DFT results

cubic VMoF6 (No. 225) was studied in r2SCAN+U shifted to the HSE06 gap, where its long-wavelength refractive index equals 1.50, its high-frequency dielectric constant ε∞ equals 2.24, its refractive index at a wavelength of 589 nm equals 1.51, its lowest photon energy with direct absorption coefficient α_dir ≥ 1 μm⁻¹ equals 3.69 eV, its theoretical absorption onset relative to the band gap equals 1.38 eV and its lowest photon energy with direct absorption coefficient α_dir ≥ 10 μm⁻¹ equals 5.24 eV.
monoclinic K3Na3CuBr8 (No. 12) was studied in r2SCAN+rVV10 shifted to the HSE06 gap, where its long-wavelength refractive index equals 1.70, its high-frequency dielectric constant ε∞ equals 2.87, its refractive index at a wavelength of 589 nm equals 1.77, its Δn(λ → ∞) equals 0.027, its optical anisotropy Δn (589 nm) equals 0.047 and its lowest photon energy with direct absorption coefficient α_dir ≥ 1 μm⁻¹ equals 2.41 eV.
monoclinic Ca2ScNpN4 (No. 10) was studied in r2SCAN shifted to the HSE06 gap, where its long-wavelength refractive index equals 2.65, its high-frequency dielectric constant ε∞ equals 7.02, its refractive index at a wavelength of 589 nm equals 2.80, its Δn(λ → ∞) equals 0.403, its optical anisotropy Δn (589 nm) equals 0.306 and its lowest photon energy with direct absorption coefficient α_dir ≥ 1 μm⁻¹ equals 1.70 eV.
Within r2SCAN+rVV10 shifted to the HSE06 gap, orthorhombic Ti2PS10 (No. 18) is found to have a long-wavelength refractive index of 2.46, a high-frequency dielectric constant ε∞ of 6.03, a refractive index at a wavelength of 589 nm of 2.72, a Δn(λ → ∞) of 0.195, an optical anisotropy Δn (589 nm) of 0.339 and a lowest photon energy with direct absorption coefficient α_dir ≥ 1 μm⁻¹ of 1.92 eV.
rhombohedral Ag6SbAsS6 (No. 146) was studied in r2SCAN shifted to the HSE06 gap, where its long-wavelength refractive index equals 2.72, its high-frequency dielectric constant ε∞ equals 7.41, its refractive index at a wavelength of 589 nm equals 3.02, its Δn(λ → ∞) equals 0.153, its optical anisotropy Δn (589 nm) equals 0.216 and its lowest photon energy with direct absorption coefficient α_dir ≥ 1 μm⁻¹ equals 2.51 eV.
cubic Cu6PaO8Cl (No. 225) was studied in r2SCAN shifted to the HSE06 gap, where its long-wavelength refractive index equals 2.23, its high-frequency dielectric constant ε∞ equals 4.99, its refractive index at a wavelength of 589 nm equals 2.37, its Vd equals 10, its lowest photon energy with direct absorption coefficient α_dir ≥ 1 μm⁻¹ equals 3.31 eV and its theoretical absorption onset relative to the band gap equals 0.21 eV.
trigonal CsTlPbF6 (No. 149) was studied in r2SCAN shifted to the HSE06 gap, where its long-wavelength refractive index equals 1.55, its high-frequency dielectric constant ε∞ equals 2.39, its refractive index at a wavelength of 589 nm equals 1.57, its Δn(λ → ∞) equals 0.055, its optical anisotropy Δn (589 nm) equals 0.064 and its Vd equals 31.
Within r2SCAN+rVV10 shifted to the HSE06 gap, AgSbSe2 (C2/c) is found to have a long-wavelength refractive index of 3.57, a high-frequency dielectric constant ε∞ of 12.7, a refractive index at a wavelength of 589 nm of 4.86, a Δn(λ → ∞) of 0.350, an optical anisotropy Δn (589 nm) of 1.180 and a lowest photon energy with direct absorption coefficient α_dir ≥ 1 μm⁻¹ of 1.59 eV.
Ag2Zn3F8 (C2/m) was studied in r2SCAN shifted to the HSE06 gap, where its long-wavelength refractive index equals 1.56, its high-frequency dielectric constant ε∞ equals 2.45, its refractive index at a wavelength of 589 nm equals 1.58, its Δn(λ → ∞) equals 0.028, its optical anisotropy Δn (589 nm) equals 0.030 and its Vd equals 50.
Within r2SCAN+rVV10 shifted to the HSE06 gap, triclinic K2UAs2Se6 (No. 2) is found to have a long-wavelength refractive index of 2.44, a high-frequency dielectric constant ε∞ of 5.98, a refractive index at a wavelength of 589 nm of 2.62, a Δn(λ → ∞) of 0.338, an optical anisotropy Δn (589 nm) of 0.445 and a lowest photon energy with direct absorption coefficient α_dir ≥ 1 μm⁻¹ of 2.33 eV.
orthorhombic Rb3ScSb2 (No. 72) was studied in r2SCAN+rVV10 shifted to the HSE06 gap, where its long-wavelength refractive index equals 2.46, its high-frequency dielectric constant ε∞ equals 6.04, its refractive index at a wavelength of 589 nm equals 3.15, its Δn(λ → ∞) equals 0.175, its optical anisotropy Δn (589 nm) equals 0.175 and its lowest photon energy with direct absorption coefficient α_dir ≥ 1 μm⁻¹ equals 1.81 eV.
Within r2SCAN shifted to the HSE06 gap + spin-orbit coupling, monoclinic Cs3YSc2Te6 (No. 12) is found to have a long-wavelength refractive index of 2.57, a high-frequency dielectric constant ε∞ of 6.61, a refractive index at a wavelength of 589 nm of 3.13, a Δn(λ → ∞) of 0.159, an optical anisotropy Δn (589 nm) of 0.507 and a lowest photon energy with direct absorption coefficient α_dir ≥ 1 μm⁻¹ of 2.06 eV.
Within r2SCAN shifted to the HSE06 gap, rhombohedral HgTiO3 (No. 167) is found to have a long-wavelength refractive index of 2.56, a high-frequency dielectric constant ε∞ of 6.57, a refractive index at a wavelength of 589 nm of 2.73, a Δn(λ → ∞) of 0.102, an optical anisotropy Δn (589 nm) of 0.116 and a Vd of 12.
triclinic C15H16N5O3 (No. 2) was studied in r2SCAN+rVV10 shifted to the HSE06 gap, where its long-wavelength refractive index equals 1.80, its high-frequency dielectric constant ε∞ equals 3.26, its refractive index at a wavelength of 589 nm equals 1.94, its Δn(λ → ∞) equals 0.262, its optical anisotropy Δn (589 nm) equals 0.289 and its lowest photon energy with direct absorption coefficient α_dir ≥ 1 μm⁻¹ equals 2.26 eV.
Experimentally, SbI3 (R-3) has a refractive index of 2.78 (at 589 nm, 298 K), an electronic permittivity of 5.3 (in the basal plane) and a size of the birefringence of 0.46 (single crystal, at 700 nm, 295 K, uniaxial negative). rhombohedral SbI3 (No. 148) was studied in r2SCAN+rVV10 shifted to the HSE06 gap, where its long-wavelength refractive index equals 2.80, its high-frequency dielectric constant ε∞ equals 7.83, its refractive index at a wavelength of 589 nm equals 3.29, its Δn(λ → ∞) equals 0.079, its optical anisotropy Δn (589 nm) equals 0.200 and its lowest photon energy with direct absorption coefficient α_dir ≥ 1 μm⁻¹ equals 2.62 eV.
Within r2SCAN+U shifted to the HSE06 gap, PbMn(SeO4)2 (R32) is found to have a long-wavelength refractive index of 1.92, a high-frequency dielectric constant ε∞ of 3.70, a refractive index at a wavelength of 589 nm of 1.96, a Δn(λ → ∞) of 0.034, an optical anisotropy Δn (589 nm) of 0.036 and a Vd of 35.
CsNiO2 (C2/m) was studied in r2SCAN+U shifted to the HSE06 gap, where its long-wavelength refractive index equals 1.89, its high-frequency dielectric constant ε∞ equals 3.57, its refractive index at a wavelength of 589 nm equals 2.00, its Δn(λ → ∞) equals 0.536, its optical anisotropy Δn (589 nm) equals 0.727 and its lowest photon energy with direct absorption coefficient α_dir ≥ 1 μm⁻¹ equals 3.03 eV.
monoclinic Ba2AgGaS4 (No. 14) was studied in r2SCAN+rVV10 shifted to the HSE06 gap, where its long-wavelength refractive index equals 2.32, its high-frequency dielectric constant ε∞ equals 5.41, its refractive index at a wavelength of 589 nm equals 2.45, its Δn(λ → ∞) equals 0.078, its optical anisotropy Δn (589 nm) equals 0.084 and its Vd equals 14.
Within r2SCAN+rVV10 shifted to the HSE06 gap, RbNaZn2Br6 (C2/c) is found to have a long-wavelength refractive index of 1.70, a high-frequency dielectric constant ε∞ of 2.87, a refractive index at a wavelength of 589 nm of 1.73, a Δn(λ → ∞) of 0.037, an optical anisotropy Δn (589 nm) of 0.040 and a Vd of 31.
triclinic PON (No. 1) was studied in r2SCAN shifted to the HSE06 gap, where its long-wavelength refractive index equals 1.73, its high-frequency dielectric constant ε∞ equals 3.00, its refractive index at a wavelength of 589 nm equals 1.75, its Δn(λ → ∞) equals 0.094, its optical anisotropy Δn (589 nm) equals 0.102 and its Vd equals 58.
orthorhombic AgInGeS3 (No. 63) was studied in r2SCAN shifted to the HSE06 gap, where its long-wavelength refractive index equals 3.00, its high-frequency dielectric constant ε∞ equals 9.03, its refractive index at a wavelength of 589 nm equals 3.47, its Δn(λ → ∞) equals 0.277, its optical anisotropy Δn (589 nm) equals 0.432 and its lowest photon energy with direct absorption coefficient α_dir ≥ 1 μm⁻¹ equals 1.80 eV.
Within r2SCAN+rVV10 shifted to the HSE06 gap, monoclinic C9H12BNO4 (No. 4) is found to have a long-wavelength refractive index of 1.75, a high-frequency dielectric constant ε∞ of 3.08, a refractive index at a wavelength of 589 nm of 1.79, a Δn(λ → ∞) of 0.229, an optical anisotropy Δn (589 nm) of 0.261 and a Vd of 27.
trigonal CsHgRhCl6 (No. 149) was studied in r2SCAN+rVV10 shifted to the HSE06 gap, where its long-wavelength refractive index equals 1.84, its high-frequency dielectric constant ε∞ equals 3.38, its refractive index at a wavelength of 589 nm equals 1.89, its Δn(λ → ∞) equals 0.058, its optical anisotropy Δn (589 nm) equals 0.072 and its Vd equals 21.
In2TeS4 (I4/m) was studied in r2SCAN+rVV10 shifted to the HSE06 gap, where its long-wavelength refractive index equals 2.73, its high-frequency dielectric constant ε∞ equals 7.46, its refractive index at a wavelength of 589 nm equals 3.01, its Δn(λ → ∞) equals 0.438, its optical anisotropy Δn (589 nm) equals 0.623 and its lowest photon energy with direct absorption coefficient α_dir ≥ 1 μm⁻¹ equals 2.82 eV.